Simulation summary

formula, space group, method, volume [Å³ per atom], observed
Y2TaBiO8, I-4m2, PBEsol, 15.0, -
Ruddlesden–Popper Sr3Ti2O7, I4/mmm, rigid-ion Morse (force field), 13.1, volume 12.92 Å³/atom (diffraction)
NiCu4Al2, R3m, PBEsol, 12.2, -
HgP2, P43212, r²SCAN, 23.0, -
Y4Cu4O4Se3S, I4mm, HSE06, 16.2, -
Hg3Mg6SeS5Te3, P31m, r²SCAN, 27.2, -
BaTa2Se2S4, Cm, r²SCAN, 28.0, -
Co2CuAl3, P4/mmm, PBEsol, 11.8, -
Cs2AgAuCl5F, Fmm2, r²SCAN, 28.2, -
Zr8Bi, I4/mmm, PBEsol, 22.4, -
Y2RhPd, Fm-3m, PBEsol, 20.0, -
Ca2CdSbBi, Cmc21, r²SCAN, 30.5, -